Formula  Symmetry  System  Functional  Remark  Result  experiment
SrCaNI  R-3m  -  PBEsol+D3(BJ)  doubtful: it includes the strain energy of another functional's geometry  formation energy from the elements -1.69 eV atom⁻¹  -
Zr2O  Pnnm  -  r2SCAN meta-GGA  -  Debye temperature from elastic wave velocities 506.5 K  -
Pt5SSe9  P3m1, #156  neutral Se vacancy defect (site 1 of 9), 45-atom cell  optB88-vdW  -  density of states within about 0.4 eV of the Fermi energy 0.258 states/eV per atom  -
beta-TaNO  P2_1/c, #14  Cu at the Ta position, 1 in 8  r2SCAN meta-GGA  -  substitution energy 10.14 eV  -
paramelaconite (Cu4O3)  -  -  vdW-DF-cx  -  density of states within about 0.4 eV of the Fermi energy 0.477 states/eV per atom; spin polarisation near the Fermi level 2.50 %; largest on-site spin moment 0.162 μB  ordered moment = 0.46 μB (for Cu, on Cu²⁺, the only magnetic site, by neutron diffraction, on a natural single crystal)
Sr2Zn4AlGe3  P-4m2, #115  neutral Zn vacancy defect (site 3 of 3), 30-atom cell  r2SCAN meta-GGA  doubtful  density of states within about 0.4 eV of the Fermi energy 0.254 states/eV per atom  -
Sr2BiI  -  (11-20) thin film, about 10 Å thick (on the ordered crystal's own axes), with As for the outermost Bi  DFT (PBEsol)  -  mean NN distance 3.085 Å; vertical distance between the top and bottom atoms 6.937 Å; nearest-neighbour distance from a substitution site to the rest of the slab 2.945 Å  -
CuH3NCl  I2_13, #199  neutral H vacancy defect, 48-atom cell  DD-r2SCANH  doubtful  calculated largest energy gap near the Fermi level 3.185 eV  -